Task: estimate the HSE06 result for CdClF in Pnma.
Answer: computed energy gap 4.46 eV

Q: What does HSE06 give for CdHfF6 in Fm-3m?
A: The computed energy gap is 8.01 eV.

Q: What does r²SCAN+rVV10 give for ReTc5Sn2As12 in P-42m?
A: The computed energy gap is 0.65 eV.

Task: estimate the HSE06 result for copper(I) vanadate in Cm.
Answer: computed energy gap 1.82 eV
Experiment gives Cu3VO4 (I-42m) an optical gap of 1.17 eV (roughly, at an unstated temperature, by diffuse reflectance, on a powder).

Task: estimate the HSE06 result for barium disulfide in C2/c.
Answer: computed energy gap 2.71 eV
In the lab, BaS2 (C2/c) shows a band gap of 2.72 eV (nanostructure, diffuse reflectance).

Q: What does r2SCAN give for Ta2CoNiH3 in Cm?
A: The computed energy gap is 0.00 eV.

Task: estimate the DD-RSH-CAM with spin-orbit coupling result for AgGaTeSe in Pna21.
Answer: computed energy gap 1.61 eV

Task: estimate the LDA result for LuTa3C3N in P4/nmm.
Answer: computed energy gap 0.00 eV